Within PET-OMat-S (machine-learned potential), CaFe3O5 in Cmcm is found to have a volume of 11 Å³/atom. When CaFe3O5 (Cmcm) is measured, the volume is 10.62 Å³/atom (diffraction). Within EAM (force field), the (100) surface of Pt8Ni in I4/mmm (4.1 Å film) is found to have a surface energy γ of 2.7 J/m^2. Neutral antisite vanadium on the zirconium sublattice in Hf-Zr-V compound HfZrV4 in F-43m, no. 216 (24-atom supercell, elemental reference states) was studied in MS-B86bl (remark: doubtful: it includes the strain energy of another functional's geometry), where its energy of formation equals 0.3 eV. The (10-10) surface of ZnSnF6 in R-3 (6.0 Å film) was studied in GGA-PBEsol, where its ionisation energy equals 8.7 eV. A (10-10) slab of magnesium scandium tin oxide MgSc2SnO6 in P-3m1, no. 164 (11.6 Å slab) was studied in HSE, where its ionisation energy equals 6.1 eV. Within rVV10, the hafnium zirconium platinum selenide HfZrPtSe6 in Cm, no. 8 is found to have an isotropic shear modulus μ (Hill approximation) of 19.96 GPa, a Young's modulus E in the Hill approximation of 50.62 GPa and a Poisson's ratio (Voigt–Reuss–Hill average) of 0.268. A (001) slab of Mo-Al compound Mo5Al3 in I4/mcm, no. 140 (11.1 Å slab) was studied in GGA-PBEsol, where its surface energy γ equals 2.5 J/m^2. Cd substituting for Ti in 1T-TiSe2 in P-3m1 (1 in 9) was studied in r2SCAN+D3(BJ), where its density of states N(E) averaged over approximately E_F ± 0.4 eV equals 0.292 states/eV per atom. Within GGA-PBEsol, Sn substituting for Ga in AuGa2 in I4/mmm (under -1% of biaxial strain in the (001) plane, 1 in 16) is found to have an energy of substitution of 0.3 eV. the indium chromium aluminum oxide In2CrAlO6 in R3, no. 146 was studied in SevenNet-l3i5 (machine-learned potential), where its isotropic shear modulus μ (Hill approximation) equals 82.93 GPa, its Young's modulus E in the Hill approximation equals 214.1 GPa, its elastic stiffness c11 equals 318.4 GPa, its elastic stiffness c12 equals 147.2 GPa, its elastic stiffness c13 equals 102.7 GPa and its elastic stiffness c33 equals 227.9 GPa. Within r²SCAN, Sb substituting for Si in Cu2ZnSiSe4 in Pmn21 (1 in 4) is found to have a cell length a of 7.820 Å, a cell length b of 6.834 Å, a unit cell dimension c of 6.518 Å, an average bond length at the dopant site (4 nearest neighbors) of 2.657 Å and a ΔV_atom/V_atom of 3.047 %. Within HSE, a (10-10) slab of Y-Co compound Y3Co2 in P-3m1, no. 164 (11.9 Å slab) is found to have a density of states N(E) averaged over approximately E_F ± 0.2 eV of 0.525 states/eV per atom.